DFT results

Within DFT (PBEsol), L10 PtV (on the lattice of PtMn) is found to have a mean nearest-neighbour (NN) spacing of 2.684 Å and a V-site bond length averaged over the 12 nearest neighbours of 2.704 Å.

zinc tin trioxide (ZnSnO3) (space group #160) (+1.2% biaxial strain in the (0001) plane) was studied in PET-MAD-S 1.6+D3(BJ) (machine-learned potential) (remark: without LO-TO splitting), where its highest-frequency Γ mode without LO–TO splitting equals 592 1/cm.

elemental sulfur (S) (space group #152) was studied in PBE+D3, where its modulus of rigidity (Hill average) equals 7.99 GPa, its E_VRH equals 20.22 GPa, its elastic constant C11 equals 12.60 GPa, its elastic constant C12 equals 4.64 GPa and its elastic constant C13 equals 7.90 GPa. As measured, S (Fddd) has a Young's modulus of 19.4 GPa. As measured, S (orthorhombic, Fddd) has a shear modulus of 5.3 GPa (single crystal, 298 K, isotropic average).

Hf2Zr2NbN5 (hafnium zirconium niobium nitride) (space group #160) was studied in SevenNet-0 (machine-learned potential), where its mean atomic volume equals 11.8 Å^3/atom.

Re2PtGa intermetallic (space group #47) (on the lattice of Mn2PtGa) was studied in DFT (LDA), where its electronic density of states near the Fermi level (within about 0.4 eV) equals 0.873 states/eV per atom.

silver chromium dioxide (AgCrO2) (space group #12) was studied in DFT (PBE), where its frequency of the highest optical mode at Γ in the computed cell equals 582.7 1/cm and its maximum spin magnetic moment on a single atom equals 2.317 μB.

Ga3P2As (space group P3m1) was studied in MACE-MPA-0 (machine-learned potential), where its mean atomic volume equals 21.8 Å^3/atom.

Within rVV10, B2NP (space group #164) (at 1 GPa) is found to have a mean atomic volume of 10.7 Å^3/atom.

Lu4Sb3P (space group #221) was studied in PBE+D4, where its bulk elastic modulus equals 73 GPa.

Within DFT (PBEsol), Cs2LiInCl6 (cesium lithium indium chloride) (space group #123) is found to have an a-axis length of 5.140 Å, a c lattice constant of 10.55 Å, a calculated density of 3.574 g/cm3, a mean nearest-neighbour (NN) spacing of 2.690 Å, a shortest In nearest-neighbour distance of 2.405 Å and a longest In–neighbour distance in the first coordination sphere of 2.570 Å.

Sr2ZrMnO6 (strontium zirconium manganese oxide) (space group #123) was studied in DFT (PBEsol), where its mean atomic volume equals 12.6 Å^3/atom.

AgIn intermetallic (space group #74) was studied in DFT (PBE) (remark: doubtful: it includes the strain energy of another functional's geometry), where its relative energy E_rel (reference: R-3m ordering) equals 0.343 meV atom⁻¹.

LiC (space group Immm) (+1% biaxial strain in the (010) plane) was studied in DFT (PBEsol) (remark: without LO-TO splitting), where its highest-frequency Γ mode without LO–TO splitting equals 1886 1/cm. In experiments on unstrained LiC (Immm), the highest zone-centre phonon is 1872 cm⁻¹ (powder, Raman at room temperature).

Within DFT (LDA), Ag6CTe (space group #187) is found to have a mean atomic volume of 17.6 Å^3/atom.

Within DFT (PBE), MgZnO2 (magnesium zinc oxide) (space group #115) (+3% shear strain between [100] and [001]) is found to have an energy relative to the unstrained structure of 2.440 meV atom⁻¹ and a shearing stress of 2.136 GPa.

Within r2SCAN+rVV10, barium indium niobate (Ba2InNbO6) (space group #123) is found to have a mean atomic volume of 14.3 Å^3/atom.

Within PET-OMat-S (machine-learned potential), Mn3Ni3Ge2 (space group Amm2) is found to have a mean atomic volume of 11.8 Å^3/atom.

Ca2GaGe (calcium gallium germanide) (space group #38) was studied in DFT (PBEsol), where its E_f equals -0.63 eV atom⁻¹.

PbAl2HfO6 (lead aluminum hafnium oxide) (space group #123) was studied in MACE-MPA-0+D3(BJ) (machine-learned potential), where its lowest optical-branch frequency at the BZ center (negative for an imaginary mode) equals -184.5 1/cm.

Within r2SCAN+rVV10, Sn6C5Ge (space group #156) is found to have a mean atomic volume of 17.6 Å^3/atom.

Within hybrid DFT (HSE06), LaBiCr2O6 (space group R3) (at 5 GPa) is found to have a theoretical energy gap of 3.53 eV.

Within DFT (PBE), Mo6AlSi (space group Pm-3) is found to have a mean atomic volume of 15.0 Å^3/atom.

molybdenum mononitride (MoN) (space group #139) was studied in SevenNet-l3i5 (machine-learned potential) (remark: doubtful: it includes the strain energy of another functional's geometry), where its E_f equals -0.13 eV atom⁻¹. In experiments on MoN (phase not stated), the formation enthalpy is -70 kJ/mol.

Within DFT (PBEsol), La2TiRuO6 (space group P4/mmm) is found to have an electronic density of states near the Fermi level (within about 0.2 eV) of 0.290 states/eV per atom, a modulus of rigidity (Hill average) of 46.77 GPa, an E_VRH of 130.4 GPa, an elastic constant C11 of 398.2 GPa, an elastic constant C12 of 115.8 GPa and an elastic constant C13 of 98.35 GPa.